Simulation summary

Bi2Sb2S3Te3 (space group Cm) by PET-OMAD-S (machine-learned potential) -> atomic volume 28.8 Å³ per atom
KNa3Te2O6 (space group P-3, no. 147) by PBEsol -> atomic volume 16.1 Å³ per atom
Ba2SrTi3O9 (space group P-3m1, no. 164) by rigid-ion Morse (force field) -> atomic volume 12.6 Å³ per atom
CaBiS2F (space group P4/nmm) by PBE+D3(BJ) -> atomic volume 21.1 Å³ per atom
zirconium nitride (space group P63/mmc, no. 194) by PBEsol -> atomic volume 12.3 Å³ per atom [lab value: ZrN (Fm-3m): volume = 11.99 Å³/atom (diffraction)]
GeSe2 (space group P-3m1) by r2SCAN+D3(BJ) -> atomic volume 22.8 Å³ per atom
Mo2WO9 (space group P-3m1) by PBEsol -> atomic volume 13.7 Å³ per atom
Bi2InSbTe6 (space group Cm, no. 8) by PBE+D3(BJ) -> atomic volume 32.3 Å³ per atom
K4Na2MnCl8 (space group I4/mmm, no. 139) by r²SCAN -> atomic volume 29.5 Å³ per atom
Pb4SnSeTe3S (space group Imm2, no. 44) by PET-MAD-S 1.6 (machine-learned potential) -> atomic volume 32.0 Å³ per atom
zinc-blende ZnSe by Stillinger-Weber (force field) -> atomic volume 22.8 Å³ per atom [lab value: volume = 22.55 Å³/atom (diffraction)]
ordered Sn0.5Ge0.5F2 (space group C2221, no. 20) by PBEsol -> atomic volume 16.7 Å³ per atom
WZ indium phosphide by PET-OMAD-S+D3(BJ) (machine-learned potential) -> atomic volume 24.7 Å³ per atom [lab value: InP (F-43m): volume = 25.41 Å³/atom (diffraction)]
B3 zinc oxide by rigid-ion Morse (force field) -> atomic volume 11.7 Å³ per atom [lab value: ZnO (P63mc): volume = 11.90 Å³/atom (293 K, diffraction)]
BaCaMoWO8 (space group I-4, no. 82) by PET-OMat-S (machine-learned potential) -> atomic volume 15.6 Å³ per atom
PtCu (space group R-3m, no. 166) by MEAM (force field) -> atomic volume 13.7 Å³ per atom
CuGaOS (space group P3m1, no. 156) by MACE-MPA-0 (machine-learned potential) -> atomic volume 15.5 Å³ per atom
barium zincate (space group P3121, no. 152) by PBE -> atomic volume 17.6 Å³ per atom [lab value: volume = 16.84 Å³/atom (diffraction)]
MoReS4 (space group C2/m, no. 12) by PBE+D3(BJ) -> atomic volume 17.0 Å³ per atom
FeTi2S4 (space group C2/m, no. 12) by PBEsol -> atomic volume 14.7 Å³ per atom
Bi2O2Se (space group I4/mmm) by PET-MAD-S 1.6+D3(BJ) (machine-learned potential) -> atomic volume 18.2 Å³ per atom [lab value: volume = 18.49 Å³/atom (diffraction)]
beta-AlCo by EAM (force field) -> atomic volume 13.1 Å³ per atom
lithium tantalate (space group C2/m, no. 12) by PBE -> atomic volume 12.4 Å³ per atom [lab value: LiTaO3 (R3c): volume = 10.57 Å³/atom (293 K, diffraction)]
lithium aluminate (space group P41212, no. 92) by PBEsol -> atomic volume 10.5 Å³ per atom [lab value: volume = 10.43 Å³/atom (345 K, diffraction)]